First-principles data

According to DFT-r2SCAN, Si4 Ti1 V1 Zr2 (space group Pmm2) has a longest distance from V to its first shell of neighbours of 2.545 Å.
At the PET-OMAD-S (machine-learned potential) level, Ge1 Sc2 Se1 Te3 (space group Imm2) (P = 1.5 GPa) shows a volume of 26.2 Å³ per atom.
At the PBE+D3(BJ) level, Hf1 Se4 Ta1 (space group C2/m) shows a volume of 22.4 Å³ per atom.
According to PBE+D3(BJ), C1 Ge2 O2 (space group I-4m2) has a volume of 12.2 Å³ per atom.
According to DFT-PBEsol, Ag1 Mg2 Pt1 (space group P4/mmm) (under +5.4% shear between [100] and [001]) (remark: doubtful) has an energy relative to the unstrained cell of 10.88 meV/atom.
According to PBE+U, La5 Ni1 O16 Re3 (space group P-1) has a volume of 13.1 Å³ per atom. Measurements on it find a volume of 12.87 Å³/atom (diffraction).
According to revPBE, Ca1 F2 (space group Fm-3m) has a mean electron effective mass of 0.56 electron masses.
At the PBE+D3(BJ) level, Na2Cd3Te4 (space group P-43m) (at 1 GPa) shows a volume of 32.1 Å³ per atom.
At the PBE+D3 level, gray Se (remark: doubtful: it relaxed to a cell whose proportions differ from the given one's by over 8%; without LO-TO splitting) shows a highest zone-center phonon frequency of 206 cm⁻¹. In the lab, it shows a highest zone-centre phonon of 29.5 meV (trigonal, A1 mode, Raman).
According to DFT-PBE, cubic BaTiO3 (space group Pm-3m) has a density of 5.902 g/cm³, a mean distance to the nearest neighbour of 2.184 Å, a lattice constant a of 4.033 Å and a mean distance from the Ba site to its 12 nearest neighbours of 2.852 Å. Experimentally, it has a density of 6.017 g/cm³ (cubic, above 393 K) and a = 4.01 Å (cubic, above 120 C).
According to PET-OMAD-S+D3(BJ) (machine-learned potential), ScInTe3 (space group P3m1) has a volume of 31.2 Å³ per atom.
At the PBE0@PBE level, Al1 In3 O6 (space group R3) shows a calculated smallest direct gap of 4.143 eV.
At the DFT-PBEsol level, Nb1 O6 Ta1 Zn1 (space group P4_2nm) shows a density of 7.022 g/cm³, a mean distance to the nearest neighbour of 1.991 Å, a lattice constant a of 4.743 Å, a lattice constant c of 9.150 Å and a mean distance from the Zn site to its 6 nearest neighbours of 2.108 Å.
According to PBE+D3(BJ), Bi2 Sb2 Se3 Te3 (space group R3m) (ε_biax = -1% in the (0001) plane) has an energy relative to the unstrained cell of 1.477 meV/atom and a mean in-plane stress, positive in tension of -0.793 GPa.
At the MACE-MPA-0 (machine-learned potential) level, Au2 In3 Pd2 Sn1 (space group Amm2) (uniaxial [001] strain of -1.2%) shows an energy relative to the unstrained cell of 0.588 meV/atom and a uniaxial stress, positive in tension of -0.775 GPa.
At the WC level, B20 CoSi (space group P213) (-4.5% biaxial strain in the (001) plane) shows a calculated band gap of 0.00 eV.